Bi2TeI (No. 166) by r2SCAN + SOC (remark: The undoped crystal's own electrons and holes change the coefficient by 10 μV/K or more up to 10²⁰ per cm³ at 300 K, up to 10²⁰ at 600 K and up to 10²¹ at 900 K, and the second set's often at heavier doping and lower temperature too. Those values, of which some even have their sign reversed, hang on the overlap, and on giving electrons and holes the same relaxation time. r2SCAN can close a real gap. HSE06 gives these bands no gap) → undoped a-axis Seebeck coefficient at 600 K -5 μV/K, undoped a-axis Seebeck coefficient at 900 K 0 μV/K, thermoelectric power of the undoped crystal parallel to the c axis at 300 K 124 μV/K, thermoelectric power of the undoped crystal parallel to the c axis at 600 K -11 μV/K, thermoelectric power of the undoped crystal parallel to the c axis at 900 K -77 μV/K
Sr8CuN2 (C2/m) by r2SCAN+rVV10 → DOS at the Fermi level 0.46 per eV per atom, band value of the electronic specific heat coefficient 11.8 mJ/(mol K²)
YPd4AuAl2 (No. 139) by DFT-r2SCAN → EFG asymmetry (Pd) 0.17
TiVO3 (R3c) by r2SCAN + SOC → magnetic anisotropy constant K 0.040 MJ/m³, magnetic anisotropy energy (MAE) 0.013 meV per magnetic atom
Sr4MgZn2 (No. 166) by DFT-r2SCAN → net spin moment 0.00 μB per atom
A15 niobium-tin by MS2 → mean atomic volume 18.4 Å^3/atom [experiment: volume = 18.49 Å³/atom (diffraction)]
MnRhP (Pnma) by r2SCAN + SOC → magnetic anisotropy constant K 0.36 MJ/m³, magnetic anisotropy energy (MAE) 0.089 meV per magnetic atom, anisotropy field 0.93 T, κ (magnetic hardness) 0.69, upper limit of the energy product 185 kJ/m³
cesium auride oxide (No. 194) by r2SCAN+rVV10 → unsigned quadrupole coupling constant (QCC) of Au 36.3 MHz, highest ν_NQR(Au) 18.2 MHz
Cs2Au2P2S6 (No. 12), 197Au Mössbauer resonance by r2SCAN+rVV10 → Mössbauer quadrupole splitting of gold -5.73 mm/s, EFG tensor eigenvalue Vzz for Au -54.0 ×10²¹ V/m², EFG asymmetry (Au) 0.07
Ti2CoNiRh2Al2 (No. 115) by r2SCAN + SOC → magnetic anisotropy constant K 0.041 MJ/m³, magnetic anisotropy energy (MAE) 0.027 meV per magnetic atom
CaMgPtSn (No. 36) by DFT-r2SCAN → EFG tensor eigenvalue Vzz for Pt 26.8 ×10²¹ V/m², EFG asymmetry (Pt) 0.04
ScIrPdGa (No. 119), 193Ir Mössbauer resonance by DFT-r2SCAN → Mössbauer quadrupole splitting of iridium 1.13 mm/s, EFG tensor eigenvalue Vzz for Ir 7.34 ×10²¹ V/m², EFG asymmetry (Ir) 0.00
Cs2AgAuH6 (No. 139), 197Au Mössbauer resonance by DFT-r2SCAN → Mössbauer quadrupole splitting of gold 9.23 mm/s, EFG tensor eigenvalue Vzz for Au 87.0 ×10²¹ V/m², EFG asymmetry (Au) 0.00
Co13Ir2 (No. 2), 193Ir Mössbauer resonance by DFT-r2SCAN → Mössbauer quadrupole splitting of iridium -0.45 mm/s, EFG tensor eigenvalue Vzz for Ir -2.87 ×10²¹ V/m², EFG asymmetry (Ir) 0.32
Ba3PtSn3 (No. 12) by DFT-r2SCAN → EFG tensor eigenvalue Vzz for Pt 19.7 ×10²¹ V/m², EFG asymmetry (Pt) 0.55
MnNi6Rh5 (No. 71) by r2SCAN + SOC → magnetic anisotropy constant K 1.76 MJ/m³, magnetic anisotropy energy (MAE) 0.23 meV per magnetic atom, anisotropy field 4.1 T, κ (magnetic hardness) 1.38, upper limit of the energy product 230 kJ/m³
VF3·3H2O (No. 160) by r2SCAN + SOC → magnetic anisotropy constant K -0.15 MJ/m³, magnetic anisotropy energy (MAE) -0.11 meV per magnetic atom
ZrCo2Ni (No. 63) by r2SCAN + SOC → orbital moment μL of Zr for spins parallel to the c axis 0.003 μB
Ni2AuZn3 (No. 123) by DFT-r2SCAN → unsigned quadrupole coupling constant (QCC) of Au 196 MHz, highest ν_NQR(Au) 97.9 MHz
LaV(PO4)2 (No. 12) by r2SCAN + SOC → orbital contribution to the V magnetic moment with spins oriented along [0.11 0 1] -0.038 μB
film of Al0.7Ta0.3O1.8 on Si by DFT-r2SCAN (remark: a learned potential made the glass; this method failed its lab check) → density of the insulating layer 4.653 g/cm3, optical dielectric constant of the insulator 3.093
rutile tin dioxide (No. 136), point defect Ni_Sn by r2SCAN with HSE06 band edges → double acceptor level (-1/-2) below Ec 0.26 eV
Bi(0001) on SiO2(111) (α-cristobalite structure) by r2SCAN+rVV10 with HSE06 band edges → electron Schottky barrier 2.50 eV
trigonal SiO2(10-10) deposited on orthorhombic PdF4(100) by r2SCAN+rVV10 → work of separation W_sep 1.69 J/m²
HfTiMoAu (No. 99) by DFT-r2SCAN → EFG tensor eigenvalue Vzz for Au -25.2 ×10²¹ V/m², EFG asymmetry (Au) 0.00, unsigned quadrupole coupling constant (QCC) of Au 333 MHz, highest ν_NQR(Au) 166 MHz
Mg3Pd2PtZn3 (No. 189) by DFT-r2SCAN → EFG tensor eigenvalue Vzz for Pt -8.22 ×10²¹ V/m², EFG asymmetry (Pt) 0.00
ScIrGa2 (No. 63) by DFT-r2SCAN → unsigned quadrupole coupling constant (QCC) of Ir 251 MHz, highest ν_NQR(Ir) 128 MHz
ScIrSn2 (Cmcm) by DFT-r2SCAN → unsigned quadrupole coupling constant (QCC) of Ir 248 MHz, highest ν_NQR(Ir) 127 MHz
IrAuSb4 (No. 14) by DFT-r2SCAN → EFG tensor eigenvalue Vzz for Ir -8.16 ×10²¹ V/m², EFG asymmetry (Ir) 0.80, unsigned quadrupole coupling constant (QCC) of Ir 161 MHz, highest ν_NQR(Ir) 88.6 MHz, EFG tensor eigenvalue Vzz for Au -4.05 ×10²¹ V/m², EFG asymmetry (Au) 0.68
AgCu2VSe4 (No. 111) by HSE06 + SOC → conductivity-to-relaxation-time ratio (undoped, a direction, 900 K) 0.00067 ×10¹⁸ per Ω m s, intrinsic c-axis conductivity per unit relaxation time (σc/τ) at T = 900 K 0.0010 ×10¹⁸ per Ω m s
MgGa2TeO6 (No. 15) by DFT-r2SCAN → electron polaron effective mass 2.1 m_0, Fröhlich electron-phonon coupling parameter for holes 5.02, Eb (hole polaron) 368 meV
Bi2Se3 (P21/m), electrons by r2SCAN + SOC (remark: The undoped crystal's own electrons and holes change the coefficient by 10 μV/K or more up to 10¹⁸ per cm³ at 600 K and up to 10¹⁹ at 900 K, and the second set's often at heavier doping and lower temperature too. Those values hang on the gap, and on giving electrons and holes the same relaxation time. r2SCAN usually makes a gap too narrow. HSE06 gives these bands a gap of 0.62 eV) → Seebeck coefficient (1e+21 cm⁻³ doping, 300 K) -11 μV/K